SevenNet-0 (machine-learned potential) gives Pd$_2$Co$_3$ in I4/mmm an enthalpy of formation of 0.03 eV atom⁻¹. PET-OMat-S (machine-learned potential) gives In$_4$NPAs$_2$ in P1 a Voigt–Reuss–Hill shear modulus of 28.03 GPa, an aggregate Young's modulus Y (VRH) of 72.61 GPa, an ω$_{max}$(Γ) of the simulation cell of 453.3 cm⁻¹ and an energy per atom referenced to the Pm-ordered phase with 62% unlike pairs of 5.513 meV per atom. DFT (r2SCAN) predicts that ordered Cd$_{0.2}$Zn$_{0.8}$O in I$\bar{4}$m2 has a computed smallest direct gap of 0.705 eV. In experiments on unstrained KFe2As2 (I4/mmm), the band gap is 0 eV (a metal, no gap). DFT (PBEsol) predicts that KFe2As2 in I4/mmm (+1% uniaxial strain along [100]) has a computed band gap of 0.00 eV. BLYP predicts that Li$_2$NbSe$_2$ in P$\bar{4}$m2 (biaxially strained by +2.4% in the (001) plane) has a DOS within ~0.2 eV of E$_F$ of 0.954 states/eV per atom, a strain-induced change in total energy of 4.384 meV per atom and an average in-plane stress (tensile positive) of 1.240 GPa. HSE06@PBE predicts that cadmium metagermanate in R$\bar{3}$c (biaxially strained by +1% in the (0001) plane) has a computed band gap of 2.53 eV. WC predicts that BiSbSe$_4$ in P$\bar{6}$m2 has a computed band gap of 0.00 eV. DFT (PBEsol) gives SrCaRu2O6 in P4/mmm (at 4 GPa) a spin polarization near the Fermi level of 9.25 %. DFT (r2SCAN) gives NbPdGe in P4/nmm an enthalpy of formation of -0.28 eV atom⁻¹. DFT (PBE) predicts that CeCo2SnGe in I4mm has a largest on-site spin moment of 0.541 μ_B. When unstrained CsPbBr3 (Pnma) is measured, the hole mass is 0.24 m_e (single crystal, angle-resolved photoelectron spectroscopy). DFT (PBE) predicts that cubic cesium lead bromide in Pm$\bar{3}$m (biaxially strained by +0.75% in the (001) plane) has a m$_h$* (harmonic average over directions) of 0.183 mₑ, a strain-induced change in total energy of 0.636 meV per atom and an average in-plane stress (tensile positive) of 0.339 GPa. DFT (PBEsol) gives NaMgHCl2 in P2/m a lowest zone-centre optic mode frequency (negative when imaginary) of 49.87 cm⁻¹.